First-principles data

LDA run on Mn4H5 (P-42m), on the lattice of Ti4H5 finished: calculated electronic band gap = 0.00 eV
PBEsol run on ScCu2 (No. 139), at 5 GPa finished: calculated electronic band gap = 0.00 eV
revPBE run on HgZnS2 (P3m1) finished: calculated electronic band gap = 0.61 eV
r2SCAN+D3(BJ) run on AlBNP (No. 156), at 5 GPa finished: calculated electronic band gap = 1.52 eV
PBEsol run on Sb2S3, sheet, -1% biaxial strain in its plane finished: calculated electronic band gap = 0.73 eV
r2SCAN run on PdAu4Cu3Sn4 (C2/m), -3.6% uniaxial strain along [001], other dimensions held finished: calculated electronic band gap = 0.00 eV
r2SCAN run on zinc metavanadate (No. 5), (001) biaxial strain, ε = +2.25% finished: calculated electronic band gap = 2.80 eV [experiment: unstrained ZnV2O6 (C2/m): band gap = 2.09 eV (powder, diffuse reflectance)]
PBEsol run on AgHgAsTe3 (Cc) finished: calculated electronic band gap = 0.34 eV